## ZrCuSi2 (P4/nmm)
r2SCAN results
cell volume per atom: 15 Å³/atom

## TiTaN2 (I4_1/amd)
r2SCAN results
cell volume per atom: 10 Å³/atom

## BAlSb2 (P3m1)
PBEsol results
cell volume per atom: 23 Å³/atom

## Si5C (I-4m2), +2% uniaxial strain along [001]
GFN1-xTB (tight binding) results
cell volume per atom: 18 Å³/atom

## CuMgS2 (C2/m)
PET-OMAD-S (machine-learned potential) results
cell volume per atom: 17 Å³/atom

## ordered Mg0.75Zn0.25O (R-3m)
PBE results
cell volume per atom: 10 Å³/atom

## face-centered cubic metallic silver
PET-MAD-S 1.6 (machine-learned potential) results
cell volume per atom: 17 Å³/atom
measured: volume = 17.05 Å³/atom (293 K, diffraction)

## Cu2CoSnS4 (Fmm2)
PBEsol results
cell volume per atom: 19 Å³/atom
measured: Cu2CoSnS4 (I-42m): volume = 19.63 Å³/atom (diffraction)